DFT results

At the PET-OMAD-S (machine-learned potential) level, CuAu-ordered CuInS2 (P-4m2) (-2% uniaxial strain along [100]) shows a lowest ω_opt(Γ) (< 0 if imaginary) of 59.13 cm⁻¹. At the LDA level, PtS2 (P-3m1) shows a lowest ω_opt(Γ) (< 0 if imaginary) of 290.6 cm⁻¹. At the rigid-ion Morse (force field) level, Zr2TiSiO8 (Cmmm) shows a lowest ω_opt(Γ) (< 0 if imaginary) of -60.29 cm⁻¹. At the PET-OMAD-S+D3(BJ) (machine-learned potential) level, GaB3N2P2 (Pmm2) shows a lowest ω_opt(Γ) (< 0 if imaginary) of -136.6 cm⁻¹. According to PET-OMAD-S (machine-learned potential), NbP (P-6m2) (-1.5% biaxial strain in the (10-10) plane) has a lowest ω_opt(Γ) (< 0 if imaginary) of 373.5 cm⁻¹. At the MACE-MPA-0 (machine-learned potential) level, Ca6AuSiN2 (Fm-3m) shows a lowest ω_opt(Γ) (< 0 if imaginary) of 16.95 cm⁻¹. According to PBEsol, ZrPtGe (F-43m) (at 6 GPa) has a lowest ω_opt(Γ) (< 0 if imaginary) of 189.6 cm⁻¹ and an average ε_∞ of 16.73. At the PBEsol level, monoclinic LiBO2 (-0.75% uniaxial strain along [001]) shows a lowest ω_opt(Γ) (< 0 if imaginary) of 101.7 cm⁻¹, an average ε_∞ of 2.667 and a n_∞ (orientational average) of 1.633. At the PET-OMat-S (machine-learned potential) level, Mg5S2Se2Te (I-4m2) shows a lowest ω_opt(Γ) (< 0 if imaginary) of 46.49 cm⁻¹. According to PBEsol, MoCo2 (P63/mmc) has a lowest ω_opt(Γ) (< 0 if imaginary) of 71.89 cm⁻¹. According to rigid-ion Morse (force field), NiO (P42/mmc) (+1% uniaxial strain along [100]) has a lowest ω_opt(Γ) (< 0 if imaginary) of 102.7 cm⁻¹. According to PET-MAD-S 1.6 (machine-learned potential), TaTiRe2 (P2/m) has a lowest ω_opt(Γ) (< 0 if imaginary) of 117.1 cm⁻¹. At the MACE-MPA-0 (machine-learned potential) level, HfZrNb2O8 (Amm2) shows a lowest ω_opt(Γ) (< 0 if imaginary) of 51.95 cm⁻¹. According to MACE-MPA-0 (machine-learned potential), MnMoB2 (I-4m2) has a lowest ω_opt(Γ) (< 0 if imaginary) of 150.8 cm⁻¹. At the MACE-MPA-0 (machine-learned potential) level, MgZnSnSiO6 (R3) shows a lowest ω_opt(Γ) (< 0 if imaginary) of 131.5 cm⁻¹. According to PBEsol, Cd2SSe (P3m1) has a lowest ω_opt(Γ) (< 0 if imaginary) of 36.94 cm⁻¹. At the PBEsol level, hexagonal La2O3 (P-3m1) (+3% biaxial strain in the (0001) plane) shows a lowest ω_opt(Γ) (< 0 if imaginary) of 103.5 cm⁻¹, an average ε_∞ of 4.926, a n_∞ (orientational average) of 2.220 and a birefringence (n_e − n_o) of 0.012. Measurements on unstrained La2O3 (P-3m1) find an electronic permittivity of 4 (from refractive index squared) and a refractive index of 2.03 (at 589 nm). At the PBE level, norsethite BaMgC2O6 (R-3m) (+1.5% biaxial strain in the (10-10) plane) shows a lowest ω_opt(Γ) (< 0 if imaginary) of -92.31 cm⁻¹, an average ε_∞ of 2.754 and a n_∞ (orientational average) of 1.660. In the lab, unstrained BaMgC2O6 (R-3m) shows a refractive index of 1.694 (at 589 nm, in the basal plane, 298 K, immersion). According to PET-OMat-S (machine-learned potential), CoAgAl2 (P4/mmm) has a lowest ω_opt(Γ) (< 0 if imaginary) of 81.24 cm⁻¹. At the MACE-MPA-0 (machine-learned potential) level, Li2PdIn (F-43m) (on the lattice of Li2PdAl) shows a lowest ω_opt(Γ) (< 0 if imaginary) of 187.2 cm⁻¹. At the vdW-DF level, CuH (P63mc) shows a lowest ω_opt(Γ) (< 0 if imaginary) of 98.36 cm⁻¹. At the PBEsol level, B1 LiH (+2% biaxial strain in the (001) plane) shows a lowest ω_opt(Γ) (< 0 if imaginary) of 549.3 cm⁻¹, an average ε_∞ of 4.642, a n_∞ (orientational average) of 2.155 and a birefringence (n_e − n_o) of -0.050. In experiments on unstrained LiH (Fm-3m), the electronic permittivity is 3.61 and the refractive index is 1.9 (prism indices at 436-589 nm extrapolated to infinite wavelength). According to SevenNet-l3i5 (machine-learned potential), InGa3N4 (P-4m2) (-1.2% biaxial strain in the (001) plane) has a lowest ω_opt(Γ) (< 0 if imaginary) of 106.0 cm⁻¹. At the LDA level, Mg2SnSiN4 (I-4) (+1.5% uniaxial strain along [100]) shows a lowest ω_opt(Γ) (< 0 if imaginary) of 231.2 cm⁻¹. According to PBEsol, A-type Y2O3 (P-3m1) (+4.5% shear strain between [11-20] and [0001]) has a lowest ω_opt(Γ) (< 0 if imaginary) of 138.7 cm⁻¹ and an average ε_∞ of 4.505. In experiments on unstrained Y2O3 (Ia-3), the electronic permittivity is 3.72 (square of refractive index). At the PBEsol level, zinc blende CdTe (F-43m) (+1% biaxial strain in the (111) plane) shows a lowest ω_opt(Γ) (< 0 if imaginary) of 139.0 cm⁻¹. At the PBE level, Ge3HfTi2O9 (P4mm) shows a lowest ω_opt(Γ) (< 0 if imaginary) of -150.4 cm⁻¹. At the PET-OMat-S+D3(BJ) (machine-learned potential) level, MgZnTe2 (P3m1) shows a lowest ω_opt(Γ) (< 0 if imaginary) of 31.72 cm⁻¹. According to r2SCAN, SnGeC6 (P-42m) has a lowest ω_opt(Γ) (< 0 if imaginary) of 212.7 cm⁻¹. At the PET-MAD-S 1.6 (machine-learned potential) level, HfTiN2 (P4/nmm) (on the lattice of HfScN2) shows a lowest ω_opt(Γ) (< 0 if imaginary) of 94.93 cm⁻¹. At the MACE-MPA-0 (machine-learned potential) level, NiMn2Zn (P4/mmm) shows a lowest ω_opt(Γ) (< 0 if imaginary) of 75.31 cm⁻¹. According to PBEsol, a 2D form of SnCdSSe (-1.6% biaxial strain in its plane) has a lowest ω_opt(Γ) (< 0 if imaginary) of 57.66 cm⁻¹.